Simulation summary

Crystal & Symmetry & System & lab value & Method & Remark & E$_{form}$ [eV atom⁻¹] \\
\hline
MgGeO$_3$ & Cm, no. 8 & - & MgGeO3 (phase not stated): formation enthalpy = -1208.3 kJ/mol (298 K) & LDA & doubtful: it includes the strain energy of another functional's geometry & -2.15 \\
AuNiPdGe & P3m1, no. 156 & - & - & PET-OMat-S (machine-learned potential) & - & 0.03 \\
Be$_8$Cu$_2$MgCd & P$\bar{4}$m2, no. 115 & 1:1 superlattice & - & SevenNet-0 (machine-learned potential) & - & -0.01 \\
Cd$_2$Zn$_2$Se$_2$TeS & P3m1, no. 156 & 1:1 superlattice & - & MACE-MPA-0+D3(BJ) (machine-learned potential) & - & -0.55 \\
LaNi$_2$Ge$_2$ & I4/mmm, no. 139 & - & - & LDA & doubtful: it includes the strain energy of another functional's geometry & -0.71 \\
Pb$_2$GeSn & P$\bar{4}$m2, no. 115 & - & - & PET-OMAD-S (machine-learned potential) & - & 0.22 \\
Sc2TaNbRu4 & P4/mmm & 1 + 1 superlattice & - & PBEsol & - & -0.56 \\
Hf$_5$Ti$_5$Nb$_2$ & Pm, no. 6 & 1:1 superlattice & - & PET-OMAD-S (machine-learned potential) & doubtful: it relaxed to a cell whose proportions differ from the given one's by over 8% & 0.07 \\
Fe$_2$Co$_2$NiPd & P3m1, no. 156 & 2:2 superlattice & - & PET-OMat-S (machine-learned potential) & - & 0.06 \\
Ru$_4$CuNi & P$\bar{3}$m1, no. 164 & 2:2 superlattice & - & revPBE & doubtful: it includes the strain energy of another functional's geometry & 0.20 \\
FeB & Cmcm & - & FeB (Pnma): formation enthalpy = -71.2 kJ/mol (powder, 298 K) & rev-vdW-DF2 & doubtful: it includes the strain energy of another functional's geometry & -0.39 \\
BiSbTe3 & - & sheet & - & PBE+D3(BJ) & - & -0.08 \\
Ag2CoSn & Pm & - & - & PBEsol & - & 0.16 \\
Mo$_2$SSe$_2$Te & Pm, no. 6 & - & - & r2SCAN & doubtful: it includes the strain energy of another functional's geometry & -0.68 \\
Cu$_2$ScGaO$_4$ & P$\bar{6}$m2, no. 187 & 2:2 superlattice & - & SevenNet-l3i5 (machine-learned potential) & - & -1.83 \\
TaNbN2 & P-6m2 & - & - & MACE-MPA-0 (machine-learned potential) & - & -1.09 \\
TaWMo$_4$ & Cmme, no. 67 & 2:2 superlattice & - & PET-MAD-S 1.6 (machine-learned potential) & - & -0.04 \\
Ti$_4$Ag$_2$LiCu & P4mm, no. 99 & 2:2 superlattice & - & PBE & - & -0.05 \\
HfTiMo2CN3 & P3m1 & 1 + 1 superlattice & - & MACE-MPA-0 (machine-learned potential) & - & -0.69 \\
Hf$_2$MoWN$_4$ & P$\bar{6}$m2, no. 187 & 1:1 superlattice & - & PET-MAD-S 1.6 (machine-learned potential) & - & -1.03 \\
Co$_2$Ni$_2$Si$_3$Ge & Pm, no. 6 & - & - & MACE-MPA-0 (machine-learned potential) & - & -0.47 \\
Al$_2$SbAs & Pmn2$_1$, no. 31 & 2:2 superlattice & - & PET-MAD-S 1.6 (machine-learned potential) & - & -0.41 \\
MnFeCoNi & Pmmm, no. 47 & 2:2 superlattice & - & PBE & - & 0.06 \\
Zn$_4$P$_2$IBr & P3m1, no. 156 & 1:1 superlattice & - & PBE+D3(BJ) & - & -0.38 \\